DFT results

Crystal	Space group	Functional	Volume [Å³ per atom]	lab value
copper iron sulfide	I4̄2d, no. 122	r²SCAN+rVV10	17.8	volume 18.22 Å³/atom (diffraction)
Th₂AsP₂	P4/nmm, no. 129	r2SCAN	24.4	-
GdMg₈Ru	P4/mmm, no. 123	PBE	22.5	-
CaPtO3	Cmcm	r²SCAN+rVV10	11.3	volume 11.40 Å³/atom (diffraction)
SrTl₂	P6₃/mmc, no. 194	r2SCAN	31.5	volume 30.53 Å³/atom (diffraction)
NbPtB	Cmcm	r2SCAN	12.7	-
CaBi₃O₄Cl₃	I4mm, no. 107	r²SCAN+rVV10	18.2	-
Fe2Co3RhSi2	P-4m2	r²SCAN+rVV10	11.5	-
ordered Cs₀.₂Li₀.₈F	F4̄3m, no. 216	HSE06	13.7	-
NaGeIrO4	P4122	r2SCAN	11.5	-
Al₃O₃N	Imm2, no. 44	r²SCAN+D4	9.0	-
LiRhBi₃	I23, no. 197	r²SCAN+D4	24.3	-
Cs₂RbCdI₅	I4/mcm, no. 140	r²SCAN+rVV10	45.9	-
LiCuTe	P6₃mc, no. 186	r²SCAN+rVV10	18.5	-
LiNp₃Sb₅	P6₃/mcm, no. 193	r²SCAN+rVV10	25.3	-
zirconium monobromide	P4/nmm, no. 129	r²SCAN+rVV10	24.0	ZrBr (R-3m): volume 24.86 Å³/atom (diffraction)
Rb₃Cu₂Sn₂Cl₁₃	Pmm2, no. 25	r²SCAN+rVV10	26.0	-
NiFeV₂O₈	P1, no. 1	r²SCAN+U	11.4	-
WMo₂Te₆	Cm, no. 8	r²SCAN+D4	26.1	-
YbC₆	P6₃/mmc, no. 194	r2SCAN	10.2	-
YFe₃Si₂	P6/mmm, no. 191	r2SCAN	14.3	-
chromium dihydride	Pnnm, no. 58	r2SCAN	7.5	-
La₄PI₅	C2/c, no. 15	r²SCAN+rVV10	37.4	-
LiNi2Al3	P-3m1	r2SCAN	12.1	-
PtSi₂As₂	C2, no. 5	r²SCAN+rVV10	18.1	-
RbBi₂F₇	C2/m, no. 12	r²SCAN+rVV10	14.6	-
Co₇Pt	P3̄m1, no. 164	r2SCAN	11.4	-
LaBe₂H₇	C2/m, no. 12	r2SCAN	8.7	-
thallium(I) selenate	P3̄m1, no. 164	r²SCAN+rVV10	18.1	Tl2SeO4 (Pnma): volume 18.84 Å³/atom (291 K, diffraction)
Cs₂CaNiBr₆	P6̄m2, no. 187	r2SCAN	34.5	-
CdCrF₄	P2₁/c, no. 14	r²SCAN+U	14.1	-
MnO	P4/nmm	r2SCAN	11.8	MnO (Fm-3m): volume 10.97 Å³/atom (diffraction)